Simulation summary

[PET-OMAD-S (machine-learned potential)] delafossite CuInO2 in R-3m, at 6 GPa: K0 = 159 GPa
[DFT (PBEsol)] Ti2RuAl in P4/mmm (remark: without LO-TO splitting): ω_max(Γ) = 320 cm^-1
[DFT (PBEsol)] Ti3Pt in Pm-3n: K0 = 173 GPa
[DFT (PBEsol)] antifluorite Li2Se, at 4 GPa: directionally averaged hole effective mass (harmonic mean) = 0.534 m0
[GW (G0W0 from PBE)] wurtzite CdS: theoretical lowest direct band-gap energy E_dir = 2.039 eV [experiment: band gap 2.4 eV (greenockite)]
[r2SCAN meta-GGA] ordered In0.25Ga0.75P in I-42m, on the lattice of InGa3As4: directionally averaged hole effective mass (harmonic mean) = 0.158 m0
[r2SCAN meta-GGA] TiMoN2 in P-6m2: average volume per atom = 9.8 Å3/atom
[PET-OMAD-S (machine-learned potential)] scheelite-type BaMoO4 in I41/a: K0 = 60 GPa [experiment: bulk modulus 56 GPa (scheelite, high-pressure synchrotron powder X-ray diffraction)]
[DFT-LDA] antiperovskite Sc3AlC in Pm-3m: average volume per atom = 17.3 Å3/atom
[DFT (PBEsol)] Pd: Hill-averaged shear modulus GH = 51.30 GPa, polycrystalline Young's modulus (Hill) = 142.1 GPa, elastic tensor component C11 = 243.3 GPa, elastic tensor component C12 = 186.1 GPa, elastic tensor component C44 = 75.82 GPa, Poisson's ratio (Hill) = 0.385 [experiment: shear modulus 43 GPa (polycrystal, coarse-grained, fully dense), Young's modulus 117 GPa (cold worked), C11 234.1 GPa (0 K, adiabatic), C12 176.04 GPa (fcc, single crystal, 300 K, adiabatic), C44 72 GPa (fcc, 300 K), Poisson's ratio 0.39 (fcc, 298 K, annealed)]
[GW (G0W0 from PBE)] GaP: theoretical band-gap energy = 2.11 eV [experiment: band gap 2.24 eV (sphalerite, 298 K)]
[DFT (PBEsol)] TiRuGe in P4/nmm: enthalpy of formation = -0.56 eV per atom